## InAlO3 (10-10) in P63/mmc, film thickness 5.6 Å
PBEsol results
theoretical direct band gap: 1.609 eV

## wurtzite InN in P63mc, neutral vacancy on the In sublattice (V_In), 36 atoms per supercell
r²SCAN results
net magnetic moment of the simulation cell (spin only): 3.074 μ_B
largest atomic spin magnetic moment: 0.639 μ_B

## B2 TiRu
r²SCAN results
E_f: -0.85 eV/atom
experimental value: formation enthalpy -154 kJ/mol, or -0.798 eV per atom (by calorimetry)

## ZrTa2C3 (010) in Pmmn, film thickness 4.6 Å
rev-vdW-DF2 results
work function: 3.52 eV

## CdZn2Te3 in I-4m2, (100) surface, 11.0 Å film
PBE results
ionization potential (IP): 5.12 eV

## YFe4Al8 in I4/mmm, neutral Fe antisite on the Al site (Fe_Al) (14-fold site), 26 atoms per supercell
PBEsol results
average displacement of first-nearest-neighbor atoms away from the defect site: -0.031 Å
largest host-atom relaxation distance: 0.060 Å

## NbPS (001) in Immm, film thickness 17.9 Å
PBEsol results
surface energy γ: 1.42 J/m^2

## Ni2CuSn in Amm2, Pb substituting for Sn (site 1 of 2), 1 in 8
PBE results
mean density of states in a window of roughly ±0.4 eV centred on EF: 0.619 states/eV per atom

## GeSiC2 in R3m
PET-OMAD-S (machine-learned potential) results
E_f: 0.25 eV/atom

## InGaAlAs3 in P1, Ge substituting for Al (site 1 of 2), 1 in 4
PBE results
theoretical ε(lowest unoccupied) − ε(highest occupied): 0.000 eV

## KCoMnAs2 in I-4m2, (100) surface, 7.6 Å film
PET-OMat-S (machine-learned potential) results
surface energy γ: 0.79 J/m^2

## NiPO3 in C2/m, sheet, 1 layer
LDA results
remark: not the ground state; doubtful: it includes the strain energy of another functional's geometry
E_f: -1.43 eV/atom

## Hf4Zr4C3N5 in P1, neutral vacancy on the Hf sublattice (V_Hf) (site 4 of 4), 32 atoms per supercell
PBEsol results
average displacement of first-nearest-neighbor atoms away from the defect site: 0.112 Å
largest host-atom relaxation distance: 0.138 Å

## SnGe3 in P1, neutral Ge-on-Sn antisite (next to 3 Ge and 1 Sn), 24-atom cell, Sn-rich
PBEsol results
formation energy E_f: -0.21 eV

## Rb2AgInBr6 in Fm-3m
MACE-MPA-0 (machine-learned potential) results
remark: doubtful: the cell is unstable against strain in DFT
polycrystalline longitudinal sound velocity: 2.763 km s⁻¹
polycrystalline transverse sound velocity: 1.398 km s⁻¹
Debye temperature from elastic constants: 143.1 K

## TiTa3C4 in Pmmm, Hf substituting for Ta (site 2 of 2), 1 in 12
BLYP results
mean density of states in a window of roughly ±0.4 eV centred on EF: 0.307 states/eV per atom

## TiWO5 (100) in Pmn21, film thickness 9.5 Å
r²SCAN results
remark: doubtful: it includes the strain energy of another functional's geometry
surface energy γ: 0.87 J/m^2

## Ag2AlIn in Pmm2
MS2 results
mean density of states in a window of roughly ±0.4 eV centred on EF: 0.285 states/eV per atom

## Mg5S3Te2 (100) in I-4m2, film thickness 4.3 Å
PBE results
ionization potential (IP): 4.88 eV

## MnNiAl2 in P4/mmm
r2SCAN+rVV10 results
mean density of states in a window of roughly ±0.4 eV centred on EF: 0.543 states/eV per atom
near-EF spin polarization: -9.69 %
largest atomic spin magnetic moment: 2.692 μ_B

## Sn4As3 in R-3m, neutral native Sn interstitial (Sn_i), 28 atoms per supercell
PBEsol results
remark: doubtful
mean density of states in a window of roughly ±0.4 eV centred on EF: 0.318 states/eV per atom

## BaPI (010) in Cc, film thickness 12.7 Å
r²SCAN results
remark: doubtful: the cells may differ in a second way, such as a distortion that only some of them made, so their differences needn't come from the stated change
conduction band minimum below the vacuum level: 3.82 eV

## MgCrO4 in I41/amd
AM05 results
theoretical bandgap: 1.98 eV

## Pt2Sn3 in P63/mmc, (0001) surface, 19.5 Å film
r²SCAN results
work function: 4.00 eV